1. Au2HgSiSTe3 (Cm): PBEsol (remark: without LO-TO splitting) highest zone-center phonon 479 cm⁻¹
2. cubic CoCuBi (F$\bar{4}$3m): PBEsol (remark: without LO-TO splitting) highest zone-center phonon 192 cm⁻¹
3. monoclinic ordered Cd$_{0.2}$Zn$_{0.8}$Se$_{0.2}$Te$_{0.8}$ (Cm): SevenNet-l3i5 (machine-learned potential) (remark: without LO-TO splitting) highest zone-center phonon 193 cm⁻¹
4. rhombohedral NbSi$_7$C$_3$Ge$_5$ (R3m): PET-MAD-S 1.6 (machine-learned potential) (remark: without LO-TO splitting) highest zone-center phonon 761 cm⁻¹
5. Sc4PtNi2Al (R-3m): PBEsol (remark: without LO-TO splitting) highest zone-center phonon 326 cm⁻¹
6. cubic Bi$_3$AlO (Pm$\bar{3}$m): MACE-MPA-0 (machine-learned potential) (remark: without LO-TO splitting) highest zone-center phonon 147 cm⁻¹
7. tetragonal CO$_2$ (P4$_2$/mnm), under 6 GPa pressure: rVV10 (remark: without LO-TO splitting) highest zone-center phonon 2321 cm⁻¹; vs experimental value: CO2 (alpha-CO2 (cubic), Pa-3): highest zone-centre phonon = 2344 cm⁻¹ (film, 65 K, infrared transmission spectroscopy)
8. monoclinic La$_2$SiO$_5$ (C2/c), biaxial ε$_∥$ = -1.5%, (001) plane: r2SCAN (remark: without LO-TO splitting) highest zone-center phonon 957 cm⁻¹